Calculated properties

Compound, Symmetry, Case, Method, Remark, Result, experiment
SnGeSi6, Pmm2, -, DFT (LDA), doubtful: the gap is so narrow that the bands may be crossed or inverted, calculated smallest valence-to-conduction band gap at the same k-point 0.224 eV, -
Sr3NbSn2O9, P-3m1, lattice fixed to that of Ba3NbSn2O9, DFT-HSE06, -, DOS within ~0.4 eV of EF 0.131 states/eV per atom, -
MgHgS2, C2/m, -, PET-MAD-S 1.6 (machine-learned potential), -, heat of formation -0.93 eV atom⁻¹, -
B2 PdIn, -, uniaxially strained by -0.8% along [110], DFT-r2SCAN, -, calculated band gap Eg 0.00 eV, "unstrained PdIn (B2, Pm-3m): band gap = 0 eV (a metal, no gap)"
IrCoCuAl, F-43m, -, r2SCAN+rVV10, -, atomic volume 12.5 Å3/atom, -
InAl2GaAsBi3, Pm, under an applied pressure of 2 GPa, DFT (LDA), -, atomic volume 28.7 Å3/atom, -
In4PAsSb2, Cm, -, TM, -, heat of formation -0.06 eV atom⁻¹, -
TiAgCu4, F-43m, -, DFT-HSE06, -, atomic volume 13.5 Å3/atom, -
LiGe2H3O5, P1, -, r2SCAN+D3(BJ), -, mean electronic dielectric constant ε∞ 2.808; direction-averaged n(0) 1.676, -
SrCaBi2O6, R3, (10-10)-plane biaxial strain: -1.5%, DFT-PBEsol, -, frequency of the lowest Γ-point optical mode (negative values denote imaginary frequencies) 93.51 cm-1; mean electronic dielectric constant ε∞ 5.138; direction-averaged n(0) 2.267, -
CrB-type scandium monosilicide, Cmcm, uniaxially strained by -2% along [010], DFT-HSE06, -, DOS within ~0.2 eV of EF 0.405 states/eV per atom; mean Fermi velocity ⟨vF⟩ 5.604 10⁵ m/s; E(ε) − E(0) 5.649 meV atom⁻¹; uniaxial normal stress (compression negative) -5.149 GPa, -
VSe (vanadium(II) selenide), P63/mmc, uniaxially strained by +1% along [0001], DFT-HSE06, not the ground state, frequency of the lowest Γ-point optical mode (negative values denote imaginary frequencies) 155.5 cm-1, -
monoclinic gallium sesquioxide, -, (100)-plane biaxial strain: -1.2%, DFT-r2SCAN, without LO-TO splitting, highest optical phonon frequency at Γ 774 cm-1, "unstrained Ga2O3 (β, C2/m): highest zone-centre phonon = 763 cm⁻¹ (298 K, Ag(10), highest Raman-active mode)"
Ca4SeTe3, Cmmm, -, DFT-r2SCAN, without LO-TO splitting, highest optical phonon frequency at Γ 241 cm-1, -
NiSi2 (nickel disilicide), Fm-3m, -, DFT-PBEsol, -, DOS within ~0.2 eV of EF 0.298 states/eV per atom; mean Fermi velocity ⟨vF⟩ 6.564 10⁵ m/s; direction-averaged ωp 5.555 eV; orientation-averaged ρλ product 12.79 10⁻¹⁶ Ω m², plasma energy = 4.6 eV
Fr2K2OI2, I4/mmm, -, r2SCAN+D3(BJ)-ATM, -, directionally averaged hole effective mass (harmonic mean) 2.242 mₑ, -